* Sn6CuTeSe (P-6): HSE06 density of states within about 0.2 eV of the Fermi level 0.424 states/eV per atom
* TaSe2 (tantalum diselenide) (P21/c): r2SCAN density 8.149 g/cm³, mean distance to the nearest neighbour 2.498 Å, lattice constant a 6.957 Å, lattice constant b 6.421 Å, lattice constant c 7.025 Å, β of the conventional cell 118.3 ° [measured: TaSe2 (α): density 8.6 g/cm³]
* NbPt2 (Immm): vdW-DF2 density of states within about 0.2 eV of the Fermi level 0.676 states/eV per atom, mean Fermi velocity 5.316 10⁵ m/s, shear modulus (Hill average) 77.60 GPa, Young's modulus (Hill average) 204.9 GPa, Poisson's ratio (Hill average) 0.321, longitudinal speed of sound in a polycrystal 4.385 km/s
* ZnSiPAs (Cc): r2SCAN hole mass (harmonic mean over directions) 0.237 m_e, shear modulus (Hill average) 54.57 GPa, Young's modulus (Hill average) 135.1 GPa, Poisson's ratio (Hill average) 0.238, longitudinal speed of sound in a polycrystal 6.210 km/s
* YFe2GeP (I4mm), [110] axis strained uniaxially by +2.4%: PBEsol+DMFT largest lasting moment of a d shell in the paramagnet 0.220 μB, largest instantaneous moment of a d shell 1.704 μB, mass enhancement of the quasiparticles 1.307
* TiPtGe2 (Pmc21), [010] axis strained uniaxially by +3%: PBEsol longest distance from Ge to its first shell of neighbours 2.842 Å, mean transverse strain -1.734 %
* NiTeBr (C2/m): rev-vdW-DF2 volume 22 Å³ per atom
* NaCrSe2 (P-3m1), P = 1.5 GPa: PBEsol+DMFT computed band gap 1.1 eV
* W6Cu7 (R-3m): PBEsol formation energy 0.2 eV per atom
* TaPb2 (Fddd), constrained to the TaSn2 lattice: r2SCAN density of states within about 0.4 eV of the Fermi level 0.468 states/eV per atom
* Rb2CuAuCl2Br4 (I4/mmm), P = 1 GPa: PBEsol volume 28 Å³ per atom
* Ti3Al (P63/mmc), -1% biaxial strain in the (11-20) plane: r2SCAN+D3(BJ)-ATM computed band gap 0.0 eV [measured: unstrained Ti3Al (P63/mmc): band gap 0 eV (metallic, no gap)]
* La4IrO7 (C2/m), [010] axis strained uniaxially by -1.5%: r2SCAN lattice constant a 13.66 Å, lattice constant b 3.889 Å, lattice constant c 9.547 Å, density 7.707 g/cm³, mean distance to the nearest neighbour 2.218 Å, shortest distance from O to its first shell of neighbours 1.944 Å
* Mn2SiGe (P21), +1.6% biaxial strain in the (001) plane: PBEsol lattice constant a 4.628 Å, lattice constant b 4.627 Å, lattice constant c 4.515 Å, density 7.234 g/cm³, mean distance to the nearest neighbour 2.318 Å, shortest distance from Ge to its first shell of neighbours 2.345 Å
* Sr2Pt3CdSb4 (P-4m2): r2SCAN density 9.289 g/cm³, mean distance to the nearest neighbour 2.864 Å, lattice constant a 4.683 Å, lattice constant c 11.08 Å, mean distance from the Cd site to its 4 nearest neighbours 2.822 Å
* Pu (plutonium) (P21/m): PBEsol (remark: doubtful) volume 17 Å³ per atom [measured: Pu (Fm-3m): volume 24.89 Å³/atom (diffraction)]
* Ti3Sn (Pm-3m), (001) plane strained biaxially by +0.8%: SevenNet-0 (machine-learned potential) energy relative to the unstrained cell 0.468 meV/atom, mean in-plane stress, positive in tension 0.512 GPa
* ordered CdS0.25Se0.5Te0.25 (P-4m2), [001] axis strained uniaxially by +0.5%: r2SCAN mean electron effective mass 0.10 electron masses
* Mg2Cu (P-3m1): r2SCAN lattice constant a 3.026 Å, lattice constant c 13.85 Å, density 3.391 g/cm³, mean distance to the nearest neighbour 2.731 Å, shortest distance from Cu to another atom 2.468 Å
* YPt2Ge2 (P4/nmm): PET-OMat-S (machine-learned potential) (remark: without LO-TO splitting) highest zone-center phonon frequency 255 cm⁻¹
* ordered MgTe0.2Se0.8 (Immm), +2% (100) biaxial strain, out-of-plane dimension fixed: r2SCAN computed smallest direct gap 1.350 eV
* WSe2 (tungsten diselenide) (P-6m2), P = 0.5 GPa: r2SCAN+rVV10 mean electron effective mass 0.51 electron masses
* ordered InO3Br0.5Cl0.5 (R3m): BLYP hole mass (harmonic mean over directions) 2.708 m_e, shear modulus (Hill average) 5.13 GPa, Young's modulus (Hill average) 13.41 GPa, elastic constant C11 29.91 GPa, elastic constant C12 14.45 GPa
* SrCu2SiSe4 (I222): MN12-SX computed smallest direct gap 1.429 eV, median energy of the optical transitions 6.256 eV